Task: estimate the PBEsol result for Ca2MgSe3 (space group Immm).
Answer: atomic volume 23.6 Å^3/atom

Q: What does r2SCAN give for NiAu2 (space group Cmmm, #65) (Amm2 configuration)?
A: The atomic volume is 15.3 Å^3/atom.

Q: What does PBEsol give for FeCoPtNi (space group P2/m, #10) (-1% (100) biaxial strain)?
A: The atomic volume is 11.8 Å^3/atom.

Q: What does r2SCAN give for Ag6SbPS6 (space group R3, #146)?
A: The atomic volume is 22.0 Å^3/atom.

Task: estimate the PBEsol result for CoPtAl2 (space group P21, #4).
Answer: atomic volume 13.2 Å^3/atom

Task: estimate the MACE-MPA-0 (machine-learned potential) result for Ti3VAl2N2 (space group P-3m1, #164) (ordering with P-3m1 symmetry, 17% of pairs unlike).
Answer: atomic volume 12.8 Å^3/atom

Task: estimate the PET-MAD-S 1.6 (machine-learned potential) result for In5AlN6 (space group Pm, #6).
Answer: atomic volume 14.6 Å^3/atom

Task: estimate the PET-OMat-S (machine-learned potential) result for Sr2Au6Sn (space group C2/m).
Answer: atomic volume 23.7 Å^3/atom

Task: estimate the GFN1-xTB (tight binding) result for BAl3P4 (space group Amm2, #38).
Answer: atomic volume 19.1 Å^3/atom

Task: estimate the MACE-MPA-0+D3(BJ) (machine-learned potential) result for β-O.
Answer: atomic volume 19.2 Å^3/atom

Task: estimate the PBEsol+SOC result for W2PtAl3 (space group R-3m, #166).
Answer: atomic volume 14.5 Å^3/atom

Task: estimate the PBEsol result for VO2 (space group C2/m).
Answer: atomic volume 10.1 Å^3/atom
In the lab, VO2 (P21/c) shows a volume of 9.84 Å³/atom (diffraction).

Task: estimate the SevenNet-0 (machine-learned potential) result for CdCr2TiO6 (space group R3, #146).
Answer: atomic volume 11.1 Å^3/atom

Task: estimate the PET-OMAD-S+D3(BJ) (machine-learned potential) result for TaNb3P8 (space group P1, #1).
Answer: atomic volume 15.1 Å^3/atom

Q: What does r2SCAN give for In2W3O12 (space group Pbcn, #60)?
A: The atomic volume is 18.8 Å^3/atom.
Measurements on it find a volume of 18.38 Å³/atom (diffraction).

Q: What does r2SCAN give for Al5NPSb3 (space group Cm, #8)?
A: The atomic volume is 22.6 Å^3/atom.

Q: What does PBEsol give for MoRu (space group P-3m1)?
A: The atomic volume is 14.4 Å^3/atom.

Q: What does r2SCAN+D3(BJ) give for Nb2WS2Se4 (space group P3m1, #156)?
A: The atomic volume is 21.2 Å^3/atom.

Q: What does LAK give for Ni3Sn (space group Fm-3m)?
A: The atomic volume is 13.2 Å^3/atom.
When it is measured, the volume is 13.37 Å³/atom (diffraction).

Q: What does r2SCAN give for AgAl2Se4 (space group P-42m, #111)?
A: The atomic volume is 25.4 Å^3/atom.

Q: What does r2SCAN+D3(BJ)-ATM give for C12H8AuN5O3 (space group C2, #5)?
A: The atomic volume is 11.4 Å^3/atom.

Q: What does PBEsol give for Fe2CuPdTe8 (space group C2/m, #12)?
A: The atomic volume is 22.8 Å^3/atom.

Q: What does PET-OMat-S (machine-learned potential) give for Fe5CoNi (space group Cm, #8)?
A: The atomic volume is 11.6 Å^3/atom.

Task: estimate the optB88-vdW result for CTe2 (space group Cmce, #64).
Answer: atomic volume 34.6 Å^3/atom

Task: estimate the HSE06 result for Li5MnPt6 (space group Immm, #71) (remark: not the ground state).
Answer: atomic volume 13.9 Å^3/atom

Q: What does r2SCAN give for Ta5W3 (space group R32) (-1% uniaxial strain along [0001])?
A: The atomic volume is 17.6 Å^3/atom.

Q: What does r2SCAN give for ScInSe2 (space group P-3m1, #164)?
A: The atomic volume is 26.0 Å^3/atom.

Q: What does MACE-MPA-0 (machine-learned potential) give for YFeCd5 (space group P4/mmm, #123) (remark: not the ground state)?
A: The atomic volume is 22.9 Å^3/atom.

Q: What does LAK give for YPtP (space group P-6m2, #187)?
A: The atomic volume is 19.4 Å^3/atom.

Q: What does PBEsol give for Sc3CoPt2 (space group P4/mmm) (at 8 GPa)?
A: The atomic volume is 15.7 Å^3/atom.

Q: What does MN15 give for YGaN2 (space group P-3m1, #164)?
A: The atomic volume is 11.7 Å^3/atom.

Task: estimate the PBEsol result for Zn2Ge3 (space group C2/m, #12).
Answer: atomic volume 17.2 Å^3/atom